Calculated properties

| Formula | Space group | System | Method | Atomic volume [A^3/atom] | experiment |
|---|---|---|---|---|---|
| AuGa2 | Fm-3m | -1.5% uniaxial strain along [001] | DFT-r2SCAN | 18.9 | unstrained AuGa2 (Fm-3m): volume = 18.57 Å³/atom (diffraction) |
| antiperovskite Sc3InC | - | - | PET-OMat-S (machine-learned potential) | 18.9 | - |